Computed values

LaRuGe2 (R-3m)
functional: HSE06 hybrid DFT
remark: without LO-TO splitting
highest-frequency Γ mode without LO–TO splitting: 227 cm^-1

rhombohedral ScAgSe$_{2}$ (R3m, rhombohedral), +1.5% uniaxial strain along [0001]
functional: r²SCAN+D3(BJ)-ATM
computed E$_{g}$ (direct): 1.687 eV

2H-WS$_{2}$, +1.5% uniaxial strain along [11-20]
functional: HSE06+D3(BJ)
computed E$_{gap}$: 1.53 eV
measured: unstrained WS2 (P63/mmc): band gap = 1.35 eV (indirect)

rhombohedral HgGa$_{4}$P$_{4}$Te (R3m, rhombohedral)
functional: PET-OMat-S (machine-learned potential)
remark: without LO-TO splitting
highest-frequency Γ mode without LO–TO splitting: 357 cm^-1

Mg2Sb2O7 (C2/m)
functional: optB86b-vdW+U
V/N: 13.8 Å3/atom

rhombohedral BaSrTe$_{2}$ (R$\bar{3}$m, rhombohedral), +3% uniaxial strain along [11-20]
functional: SG4
V/N: 39.3 Å3/atom

orthorhombic Mo$_{3}$Mn (Cmmm, orthorhombic)
functional: vdW-DF-cx
V/N: 14.5 Å3/atom

full-Heusler TiMn$_{2}$Si
functional: BLYP
density of states N(E) averaged over approximately E$_{F}$ ± 0.2 eV: 0.723 states/eV per atom
mean Fermi velocity ⟨v$_{F}$⟩: 2.397 10⁵ m/s
spin polarization around the Fermi energy: -92.07 %
largest atomic spin magnetic moment: 1.186 Bohr magnetons

trigonal LaAuAs (P3m1, trigonal)
functional: DFT-LDA
density of states N(E) averaged over approximately E$_{F}$ ± 0.2 eV: 0.652 states/eV per atom
mean Fermi velocity ⟨v$_{F}$⟩: 3.674 10⁵ m/s

rhombohedral CdZn$_{4}$S$_{3}$Se$_{2}$ (R3m, rhombohedral)
functional: PET-OMAD-S (machine-learned potential)
elastic constant C$_{44}$: 22.64 GPa
polycrystalline Poisson's ratio ν (Hill average): 0.321
v$_{L}$ (polycrystal): 4.582 km/s
polycrystalline transverse sound velocity: 2.355 km/s
Debye temperature from elastic wave velocities: 282.5 K

cubic Ba$_{3}$GeO$_{5}$ (P$\bar{4}$3m, cubic)
functional: rigid-ion Morse (force field)
remark: without LO-TO splitting
highest-frequency Γ mode without LO–TO splitting: 877 cm^-1

CoC2N2SeS (Cm)
functional: optB86b-vdW
magnetic moment: 0.14 μB per atom

MnCoTe (F-43m), -1.5% uniaxial strain along [111]
functional: r2SCAN meta-GGA
remark: without LO-TO splitting
highest-frequency Γ mode without LO–TO splitting: 249 cm^-1

triclinic Mo$_{8}$CrW (P$\bar{1}$, triclinic)
functional: DFT (PBEsol)
v$_{L}$ (polycrystal): 6.380 km/s
polycrystalline transverse sound velocity: 3.384 km/s
Debye temperature from elastic wave velocities: 456.5 K

tetragonal SnGe$_{2}$SiS$_{8}$ (P$\bar{4}$, tetragonal)
functional: DFT (PBEsol)
CBM effective mass: 0.56 m_e

Cu2HfSe3 (P21/m), on the lattice of Cu2HfS3
functional: optPBE-vdW
computed E$_{gap}$: 0.00 eV

rhombohedral CuGeAsTe (R3m, rhombohedral)
functional: DFT (PBEsol)
Debye temperature from elastic wave velocities: 208.4 K

rhombohedral MgHgO$_{2}$ (R$\bar{3}$m, rhombohedral)
functional: PET-OMAD-S+D3(BJ) (machine-learned potential)
elastic constant C$_{11}$: 162.0 GPa
elastic constant C$_{12}$: 58.26 GPa
elastic constant C$_{13}$: 59.60 GPa
elastic constant C$_{33}$: 433.4 GPa
elastic constant C$_{44}$: -3.36 GPa

monoclinic Na$_{2}$LiNb$_{3}$O$_{6}$ (Cm, monoclinic)
functional: GW (G₀W₀@HSE06)
computed E$_{gap}$: 2.59 eV

orthorhombic MgPb$_{2}$SSe$_{2}$ (Cmc2$_{1}$, orthorhombic)
functional: HLE17
CBM effective mass: 0.27 m_e

orthorhombic YRuGeSi$_{2}$ (Fmm2, orthorhombic)
functional: r2SCAN meta-GGA
V/N: 17.6 Å3/atom

orthorhombic MgPt$_{2}$Ni (Cmmm, orthorhombic), +6.75% shear strain between [010] and [100]
functional: r²SCAN+SOC
magnetic moment: 0.26 μB per atom

CdHgZn2S4 (I-42m)
functional: r²SCAN+D3(BJ)
ΔH$_{f}$: -0.78 eV/atom

CsScS2O8 (P-3m1)
functional: HSE06 hybrid DFT
ΔH$_{f}$: -2.24 eV/atom
measured: CsScS2O8 (phase not stated): formation enthalpy = -2592 kJ/mol

AlTaO4 (I41md)
functional: PET-OMAD-S (machine-learned potential)
direction-averaged lattice contribution to the thermal conductivity at room temperature: 10.19 W/m·K
κ$_{L}$ (⊥ c, 300 K): 9.714 W/m·K
c-axis component of the lattice thermal conductivity tensor at room temperature: 11.13 W/m·K
mean phonon thermal conductivity κ$_{ph}$ at room temperature, excluding phonon-isotope scattering: 10.19 W/m·K
measured: AlTaO4 (C2/m): thermal conductivity = 3.9 W/(m K) (polycrystal, 94.5% dense, 298 K, laser flash with DSC heat capacity)

monoclinic CsH$_{2}$N (Cm, monoclinic), +1% biaxial strain in the (100) plane
functional: vdW-DF2
computed E$_{gap}$: 1.61 eV

rhombohedral BaAuCuZn (R3m, rhombohedral)
functional: SevenNet-l3i5 (machine-learned potential)
V/N: 25.0 Å3/atom

trigonal Ru$_{2}$Al$_{3}$ (P$\bar{3}$m1, trigonal)
functional: r2SCAN meta-GGA
remark: without LO-TO splitting
highest-frequency Γ mode without LO–TO splitting: 370 cm^-1

SrCuO6I (P312)
functional: r2SCAN meta-GGA
remark: doubtful
directionally averaged hole effective mass (harmonic mean): 4.315 m_e

rhombohedral Sc$_{2}$Co$_{3}$Ga (R$\bar{3}$m, rhombohedral)
functional: HSE06 hybrid DFT
ΔH$_{f}$: -0.06 eV/atom

In5As2P3 (R3m)
functional: SCAN+rVV10
ΔH$_{f}$: -0.30 eV/atom

ScIrSi (P-62m)
functional: MS1
remark: doubtful: it includes the strain energy of another functional's geometry
ΔH$_{f}$: -1.04 eV/atom